Calculated properties

- Ga₂SSe (P6̄m2, No. 187): HSE06@PBE calculated lowest direct band-gap energy E_dir 1.878 eV
- TaNbS5 (Amm2): r2SCAN meta-GGA (remark: doubtful: it includes the strain energy of another functional's geometry) formation enthalpy -0.74 eV per atom
- MoO₁₂W₃ (I4mm, No. 107): DFT (PBEsol) (remark: doubtful) hole effective mass (harmonic mean over directions) 1.621 m₀
- Co₄MnNi₃ (P4̄m2, No. 115), (100) biaxial strain, ε = +3%: MEAM (force field) volume 11.4 Å³/atom
- ClRb (Fm3̄m, No. 225), lattice fixed to that of KCl: DFT (PBE) ν_H 0.348; vs experiment: unstrained ClRb (cubic, Fm-3m): Poisson's ratio 0.29 (293 K, polycrystalline average calculated from single-crystal elastic data)
- Mo₂N₆Nb₃Zr (P3m1, No. 156), (0001) biaxial strain, ε = +1.2%: DFT (PBE) volume 11.1 Å³/atom
- FeO₃P (R3m, No. 160): DFT (PBEsol) formation enthalpy -1.42 eV per atom
- rutile O₂Sn (P4₂/mnm, No. 136): DFT (PBEsol) (remark: without LO-TO splitting) highest-frequency Γ mode without LO–TO splitting 734 cm⁻¹; vs experiment: highest zone-centre phonon 781 cm⁻¹ (Raman)
- BiO₆Pb₂Ta (Pmm2, No. 25), under 1.5 GPa: HSE06@PBE calculated bandgap 2.20 eV
- CsCl-type IK: DFT (PBEsol) volume 37.8 Å³/atom; vs experiment: IK (Fm-3m): volume 43.78 Å³/atom (diffraction)
- B2 AlPd: DFT (PBE) density of states N(E) averaged over approximately E_F ± 0.2 eV 0.322 states/eV per atom, average electron speed at the Fermi level 10.39 10⁵ m/s
- MoS₄Sn (P2/m, No. 10): rev-vdW-DF2 density of states N(E) averaged over approximately E_F ± 0.2 eV 0.389 states/eV per atom
- CsF₆MgMn (Imma, No. 74): r2SCAN meta-GGA largest single-site spin moment (m_max) 3.730 Bohr magnetons
- CuFOPb (P4/nmm, No. 129), lattice fixed to that of BaCuOF: DFT (PBE) ⟨d_NN⟩ 2.385 Å, average Pb-site bond length (4 nearest neighbors) 2.576 Å
- Ga₄InSb₅ (I4̄, No. 82): MACE-MPA-0 (machine-learned potential) K_0 47 GPa
- B2 CoGa: r2SCAN meta-GGA (remark: doubtful: differences from other cells or methods may come from unequal k-meshes, smearings or other settings; without LO-TO splitting) highest-frequency Γ mode without LO–TO splitting 244 cm⁻¹
- VSe2 (P-3m1), at 3 GPa: rev-vdW-DF2 volume 18.4 Å³/atom
- HfN₂W (P4/mmm, No. 123): DFT (PBEsol) density of states N(E) averaged over approximately E_F ± 0.2 eV 0.502 states/eV per atom, average electron speed at the Fermi level 6.196 10⁵ m/s
- Hf₃Se₈Ti (Pmm2, No. 25): DFT (PBE) (remark: doubtful: the gap is so narrow that the bands may be inverted) electron band mass 3.13 m₀
- F₆KNa₂Sc (Fm3̄m, No. 225): DFT (PBEsol) formation enthalpy -3.09 eV per atom
- FeB-type BMn (Pnma, No. 62), ε_[100] = +2%, uniaxial: DFT (PBE) distance from Mn to its farthest first-shell neighbor 2.219 Å, average strain perpendicular to the loading direction -0.508 %
- MoSSe (P6̄m2, No. 187), ε_[11̄00] = -0.8%, uniaxial: DFT-LDA volume 18.2 Å³/atom
- α-NaS, ε_[112̄0] = +2%, uniaxial: DFT (PBEsol) hole effective mass (harmonic mean over directions) 0.980 m₀, elastic strain energy 0.937 meV per atom, tension-positive uniaxial stress 0.878 GPa
- L11 CuPt, under 9 GPa: DFT (PBEsol) density of states N(E) averaged over approximately E_F ± 0.2 eV 0.402 states/eV per atom, average electron speed at the Fermi level 7.713 10⁵ m/s, direction-averaged Drude plasma frequency 7.280 eV, in-plane Drude plasma frequency 8.160 eV, bare c-axis plasma frequency ω_p,c 5.083 eV, (ρλ)_avg over directions 7.818 10⁻¹⁶ Ω m²